DFT results

Within Boltzmann equation in r2SCAN, Mg$_{14}$CdZnO$_{16}$ [P4/mmm] is found to have a r2SCAN Boltzmann-transport lattice thermal conductivity anisotropy (highest/lowest direction) at room temperature of 1.03, a r2SCAN phonon thermal conductivity κ$_{ph}$ in the direction of poorest heat conduction at room temperature of 15.6 W/(m K), a mean fractional phonon linewidth at room temperature from r²SCAN Boltzmann transport calculations of 1.27 % and a mean κ$_{lat}$ at room temperature obtained by solving the phonon Boltzmann equation with r2SCAN force constants of 15.76 W/(m K).

Within HSE06, Li$_{2}$Zn$_{4}$O$_{5}$ [I$\bar{4}$] is found to have a calculated smallest direct gap of 3.26 eV.

Within r2SCAN, Mg$_{2}$NbO$_{2}$F$_{3}$ [P2/m] is found to have a magnetic moment per atom of 0.00 μ_B/atom.

Within r2SCAN, Ca2Al2O5 [Ima2] is found to have an ε$_{∞}$ of 3.21, a minimum optical vibrational frequency of 161 cm-1, a maximum zone-center phonon frequency with LO-TO splitting of 900 cm-1 and an inverse effective dielectric constant (1/ε$_{∞}$ − 1/ε_0) of 0.225.

Within r2SCAN+rVV10, Mg$_{3}$Sb$_{2}$ (magnesium antimonide) [P2$_{1}$3] is found to have a bulk elastic modulus of 43 GPa. As measured, Mg3Sb2 (P-3m1) has a bulk modulus of 36.4 GPa (resonant ultrasound spectroscopy).

Within r2SCAN, Mg$_{6}$CBi$_{2}$ [Fm$\bar{3}$m] (remark: with spin-orbit coupling) is found to have an energy relative to competing phases of 41 meV/atom.

Within r2SCAN+U, Th2S3-type titanium sesquioxide [Pnma] is found to have a density of 5.09 g/cc and an energy relative to competing phases of 88 meV/atom. In experiments on Ti2O3 (hexagonal, R-3c), the density is 4.6 g/cm³ (theoretical density).

SmMn$_{2}$O$_{5}$ mullite was studied in r2SCAN+U, where its modulus of elasticity in shear equals 87 GPa and its E-modulus equals 223 GPa.

GdTiMoO$_{6}$ [Pna2$_{1}$] was studied in r2SCAN+U (remark: the magnetic order is undecided), where its maximum atomic magnetic moment μ$_{max}$ equals 6.87 μB, its μ$_{0M}$ equals 0.00 T and its FM stabilisation energy against the most favourable competing order equals -2 meV per magnetic atom.

Zr4Si7 [P-4m2] was studied in r2SCAN, where its phonon-limited resistivity along the most conductive direction at room temperature equals 24.22 micro-ohm cm, its ratio of the largest to the smallest principal resistivity equals 7.58, its ρ$_{ph}$(77 K) from Ziman's formula with r2SCAN equals 2.90 micro-ohm cm, its temperature coefficient of the phonon-limited resistivity at room temperature in r2SCAN equals 0.409 % per K, its Drude mean free time of electrons at room temperature from the r2SCAN functional equals 19.0 fs and its r2SCAN plasma frequency equals 2.75 eV.

Within r2SCAN, Si$_{3}$Te$_{5}$Se [P2$_{1}$/c] (temperature: 300) is found to have a c-axis κ$_{lat}$ at room temperature from first-principles Boltzmann transport (r²SCAN) of 0.71 W/(m K).

Within r2SCAN+rVV10, the (010) TiNb$_{2}$ surface [P2$_{1}$/m] is found to have a surface formation energy of 2.43 J m⁻².

Within r2SCAN, CoGaAl$_{2}$ [Cmcm] is found to have a bulk elastic modulus of 121 GPa.

2H-aluminium phosphide was studied in r2SCAN, where its clamped-ion permittivity ε$_{∞}$ computed with the r2SCAN functional equals 7.38. Experiment gives AlP (F-43m) an electronic permittivity of 7.54.

Within r2SCAN, YMg$_{3}$Hf$_{12}$C$_{4}$N$_{12}$ [R$\bar{3}$m] is found to have a volume per atom of 11.8 Å³ per atom.

Cs$_{4}$Pd [P4/mcc] was studied in r2SCAN+rVV10, where its density equals 2.92 g/cc, its cohesive energy equals 1.43 eV atom⁻¹ and its density of states at the Fermi level equals 0.411 per eV per atom.

Within HSE06, OsTeSe [P2$_{1}$3] (spin polarisation off) is found to have a calculated smallest direct gap of 0.95 eV and a density of 11.19 g/cc.

Within HSE06, with r2SCAN's spin-orbit correction, CdGaAsS [Pca2$_{1}$] is found to have a calculated band gap energy E$_{g}$ of the photodiode material of 1.65 eV.

Within r2SCAN, LiHf$_{3}$N$_{4}$ [I4/mmm] is found to have a volume per atom of 11.1 Å³ per atom.

Within r2SCAN+rVV10, Sr$_{2}$CdBiAs [Cmc2$_{1}$] is found to have a volume per atom of 31.2 Å³ per atom.

the (001) SrNbO$_{3}$ surface [Pnma] was studied in r2SCAN, where its surface formation energy equals 1.44 J m⁻².

PtIn2 [Fm-3m] was studied in r2SCAN, where its density equals 10.74 g/cc, its energy relative to competing phases equals -50 meV/atom, its cohesive energy equals 4.10 eV atom⁻¹ and its density of states at the Fermi level equals 0.37 per eV per atom. When it is measured, the density is 10.94 g/cm³ (damiaoite, given as specific gravity).

the (031) Sr$_{2}$LaO$_{3}$ surface [Immm] was studied in r2SCAN, where its surface formation energy equals 0.67 J m⁻².

Within r2SCAN, K$_{3}$BaMg$_{8}$Ga$_{3}$F$_{24}$ [Pm$\bar{3}$m] is found to have a magnetic moment per atom of 0.00 μ_B/atom.